First-principles data

zincblende MgTe, temperature: 600, carriers: electrons, doping: 19 by r2SCAN's bands with HSE06's correction to the gap (with spin-orbit coupling) → computed band gap including spin-orbit coupling 3.07 eV [measured: MgTe (F-43m): band gap 3.5 eV (quoted in the Experimental column of Table 1)]
Lu6UO12 in R-3, temperature: 900, carriers: electrons, doping: 19 by r2SCAN's bands with HSE06's correction to the gap (with spin-orbit coupling) → computed band gap including spin-orbit coupling 3.42 eV
Y2Te3 in Fddd, no. 70, gap: HSE06, wavelength: 589, thickness: 500 by HSE06 (with r2SCAN's spin-orbit coupling added) → computed band gap including spin-orbit coupling 0.92 eV, computed Eg^dir − Eg (with SOC) 0.00 eV
Zn2TaN3 in Cmc21, no. 36, temperature: 900, carriers: electrons, doping: 19 by r2SCAN's bands with HSE06's correction to the gap (with spin-orbit coupling) → computed band gap including spin-orbit coupling 3.48 eV [measured: Zn2TaN3 (alloy, P63mc): band gap 2.4 eV (film, UV-Vis absorption)]
Sr3Ga2O6 in I4/mmm, no. 139, gap: HSE06, wavelength: 589, thickness: 500 by HSE06 (with r2SCAN's spin-orbit coupling added) → computed band gap including spin-orbit coupling 2.84 eV, computed Eg^dir − Eg (with SOC) 0.69 eV
CaCd2O3 in Immm, no. 71, temperature: 900, carriers: holes, doping: 19 by r2SCAN's bands with HSE06's correction to the gap (with spin-orbit coupling) → computed band gap including spin-orbit coupling 2.10 eV
AlSe in P63/mmc, no. 194, temperature: 600, carriers: electrons, doping: 19 by r2SCAN's bands with HSE06+D3's correction to the gap (with spin-orbit coupling) → computed band gap including spin-orbit coupling 1.61 eV
ordered Ga0.5Al0.5N in P3m1, no. 156, temperature: 300, carriers: electrons, doping: 19 by r2SCAN's bands with HSE06's correction to the gap (with spin-orbit coupling) → computed band gap including spin-orbit coupling 4.24 eV
ordered Zr0.25Ti0.75GeO3 in I4mm, no. 107 by HSE06 → computed band gap including spin-orbit coupling 2.68 eV, ρ 4.54 g/cm³, E_compound − E_competing phases 264 meV per atom
ordered In0.125Ga0.875N in Cm, no. 8 by HSE06 → computed band gap including spin-orbit coupling 2.69 eV
α-SnWO4, temperature: 900, carriers: electrons, doping: 19 by r2SCAN's bands with HSE06's correction to the gap (with spin-orbit coupling) → computed band gap including spin-orbit coupling 2.04 eV [measured: SnWO4 (α, orthorhombic, Pnna): band gap 1.7 eV]
Na6Ni3MnSb2O12 in P2, no. 3 by r2SCAN+U → computed band gap including spin-orbit coupling 1.87 eV
Sr4MnTi3O12 in R-3m, no. 166 by r2SCAN+U → computed band gap including spin-orbit coupling 2.33 eV
Li11ZrSb5 in Cm, no. 8 by HSE06 → computed band gap including spin-orbit coupling 0.74 eV
ThTe2I2 in C2/m, no. 12, gap: HSE06, wavelength: 589, thickness: 500 by HSE06 (with r2SCAN's spin-orbit coupling added) → computed band gap including spin-orbit coupling 1.15 eV, computed Eg^dir − Eg (with SOC) 0.06 eV
ordered PbZr0.25Ti0.75O3 in I4mm, no. 107 by r2SCANh → computed band gap including spin-orbit coupling 3.16 eV, ρ 7.81 g/cm³, E_compound − E_competing phases 19 meV per atom
half-Heusler TiPtGe in F-43m, no. 216, temperature: 900, carriers: holes, doping: 19 by r2SCAN's bands with HSE06's correction to the gap (with spin-orbit coupling) → computed band gap including spin-orbit coupling 1.50 eV